compound & space group & case & functional & result & experiment \\
\hline
Zr$_3$ScN & Cmcm, #63 & - & PET-OMat-S (machine-learned potential) & Voigt–Reuss–Hill shear modulus 52.08 GPa; E$_{VRH}$ 132.9 GPa; VRH Poisson's ratio 0.276; longitudinal acoustic velocity (polycrystalline average) 5.424 km/s; shear sound speed (polycrystalline) 3.018 km/s; θ$_D$ from the mean sound velocity 372.9 K & - \\
3C-SiC & F-43m & +2.25% biaxial strain in the (110) plane, other dimensions held & r²SCAN & calculated E$_{gap}$ 1.59 eV & unstrained SiC (3C, F-43m): band gap 2.36 eV (300 K) \\
Cd2SnS3 & P-3m1 & - & PBEsol & bulk modulus K 76 GPa & - \\
1T-TiSe$_2$ & P$\bar{3}$m1, #164 & - & PBE+D3(BJ) & density of states within about 0.2 eV of the Fermi energy 0.315 states/eV per atom; average v$_F$ 4.187 10⁵ m/s & - \\
Hf$_2$VRh & P4/mmm, #123 & P4/mmm order with 33% unlike pairs & MACE-MPA-0 (machine-learned potential) & mean atomic volume 17.7 Å3/atom & - \\
cristobalite-type BPO4 & I-4 & -1.5% uniaxial strain along [110] & MACE-MPA-0 (machine-learned potential) & mean atomic volume 10.9 Å3/atom & unstrained BPO4 (I-4): volume 10.38 Å³/atom (diffraction) \\
Ta$_2$NbSi$_6$ & C222, #21 & - & PBE & a-axis length 4.807 Å; unit-cell parameter b 8.330 Å; lattice parameter c 6.599 Å; ρ$_{calc}$ 7.834 g/cc; mean nearest-neighbor separation 2.583 Å; d$_{min}$(Ta–first shell) 2.618 Å & - \\
ordered AlP$_{0.8}$As$_{0.2}$ & Cm, #8 & - & r²SCAN & average distance from the Al site to its 4 nearest neighbors 2.387 Å & - \\